DFT results

formula & space group & measured & functional & remark & result \\
\hline
scheelite-type calcium tungstate & - & highest zone-centre phonon 912 cm⁻¹ (scheelite, quoted from earlier observation) & vdW-DF2 & without LO-TO splitting & highest Γ-point phonon frequency 862 cm^-1 \\
KPb$_{2}$Cl$_{5}$ (potassium lead chloride) & P2$_{1}$/c & volume 27.44 Å³/atom (diffraction) & PBE0 & it relaxed far from the starting structure & average volume per atom 28.6 Å3/atom \\